Simulation summary

* GeHf<sub>3</sub>O<sub>8</sub> (C2): HSE03 calculated smallest direct gap 5.804 eV
* HfTaGeO<sub>6</sub> (Imm2), external pressure of 5 GPa: PBEsol D(E) averaged from about 0.2 eV below to about 0.2 eV above E<sub>F</sub> 0.094 states/eV per atom
* Ir<sub>2</sub>Cu (I4/mcm): SevenNet-0 (machine-learned potential) lowest zone-center optical phonon frequency (negative if imaginary) -55.77 cm^-1
* BaSnTi<sub>2</sub>O<sub>6</sub> (Imm2): PBEsol lowest zone-center optical phonon frequency (negative if imaginary) 54.23 cm^-1, ⟨ε<sub>∞</sub>⟩ 6.699, long-wavelength refractive index n<sub>∞</sub> averaged over polarisation directions 2.588
* In3Sc2N5 (R-3m): PBE (remark: doubtful) unit-cell parameter c 39.70 Å
* ZnGeN<sub>2</sub> (P3m1), +2.25% isotropic strain within the (0001) plane: PET-OMat-S+D3(BJ) (machine-learned potential) V/N 12 Å3/atom; vs expt.: unstrained ZnGeN2 (Pna21): volume 11.40 Å³/atom (diffraction)
* Mn2SbCl (P3m1): MACE-MPA-0 (machine-learned potential) (remark: doubtful: it relaxed to a cell whose proportions differ from the given one's by over 8%; without LO-TO splitting) highest phonon wavenumber at q = 0 (without LO–TO splitting) 203 cm^-1
* TiTaRuCo (P4mm): rSCAN magnetic moment 0.4 μB/atom
* MgCdTe2 (P-4m2), +2.4% uniaxial strain along [001]: PBE calculated band gap E<sub>g</sub> 1.5 eV
* MoHfS<sub>4</sub> (P-6m2): r2SCAN (remark: doubtful: it includes the strain energy of another functional's geometry) formation energy from the elements -1.2 eV/atom
* CaI<sub>2</sub> (Pnnm): PBEsol ε(0) 8
* LiC (Immm), +4.5% biaxial strain in the (001) plane: PBEsol lowest zone-center optical phonon frequency (negative if imaginary) 275.9 cm^-1